Computed values

| Compound | Symmetry | System | Method | Remark | Theoretical electronic band gap [eV] | experimental value |
|---|---|---|---|---|---|---|
| Al₂In₃As₄Sb | #160 | - | PBE | - | 0.00 | - |
| intermetallic La₃Mg | #221 | (111) slab, 11.6 Å thick film | optB88-vdW | - | 0.00 | - |
| rhombohedral LaOF | #166 | (0001) slab, 6.7 Å thick film | PBEsol+D3(BJ) | - | 4.70 | - |
| IrCoAl2 | - | (110) film, about 8 Å thick, with Ag for the outermost Al | r2SCAN | - | 0.00 | - |
| CdAgAsO4 | Cmcm | - | LDA | doubtful: the gap is so narrow that the bands may be crossed or inverted | 0.14 | - |
| InGaAlP3 | Cm | (010) surface, 4.0 Å film | PBE0@PBE | - | 3.53 | - |
| AsSbSeTe₂ | #160 | sheet, layer count 2 | PW91 | - | 0.58 | - |
| 2H β-GaSe | - | sheet, layer count 3 | PBE+D3(BJ) | - | 1.28 | GaSe (P63/mmc): optical gap 3.3 eV (nanostructure, 1 layer, cathodoluminescence) |
| 2H-SnS2 | P-3m1 | sheet, 1 layer | B3LYP | - | 2.74 | SnS2 (P-3m1): band gap 2.27 eV (monolayer) |
| molybdenum ruthenium silicide (MoRuSi) | #216 | (110) slab, 8.1 Å thick film | LDA | - | 0.00 | - |
| lead tin oxide (PbSnO₂) | #25 | - | HSE06 | - | 0.86 | - |
| manganese cobalt germanide (MnCoGe₂) | #191 | - | r2SCAN | - | 0.00 | - |
| scandium indium telluride (ScIn₃Te₄) | - | (100) film, approximately 8 Å thick | HSE06 | - | 0.94 | - |
| indium aluminum gallium nitride (In₂AlGaN₄) | #6 | - | rSCAN | - | 1.03 | - |
| ordered CdS₀.₂₅Se₀.₇₅ | #8 | (010) slab, 6.5 Å thick film | HSE06@PBE | - | 2.54 | - |
| Ge₂Bi₂Se₅ | #164 | sheet, layer count 2 | LDA | - | 0.42 | - |
| CdZnSSe | P3m1 | (11-20) surface, 6.1 Å film | HSE06@PBE | - | 2.87 | Cd0.5Zn0.5S0.5Se0.5 (wurtzite, P63mc): band gap 2.45 eV (film, 300 K, optical transmission) |
| Ge | P43212 | (001) surface, 5.3 Å film, hydrogen-capped | HSE06@PBE | - | 2.45 | - |
| GaTaO4 | I41/amd | (110) surface, 9.1 Å film | HSE06@PBE | - | 5.08 | bulk GaTaO4 (P2/c): band gap 4.61 eV (powder, diffuse reflectance) |
| orthorhombic ScLaO₃ | - | (001) slab, 8.5 Å thick film | PBEsol | - | 3.58 | bulk ScLaO3 (Pnma): band gap 6.0 eV (onset of optical conductivity) |
| As₄P₃I₃ | #8 | sheet, number of layers: 1 | LDA | - | 0.00 | - |
| indium lead telluride (InPbTe₂) | - | (110) film, thickness ≈ 13 Å, indexed as {100} in the underlying cubic cell, Ge substituted for the outermost Pb | PBE | - | 0.00 | - |
| AgAsO2 | C2 | (001) surface, 18.9 Å film | WC | - | 2.24 | - |
| β-Sn₃N₄ | #176 | (0001) slab, 5.2 Å thick film | PBEsol | doubtful: the gap is so narrow that the bands may be crossed or inverted | 0.04 | bulk Sn3N4 (γ, spinel, Fd-3m): band gap 1.6 eV (direct, approximate) |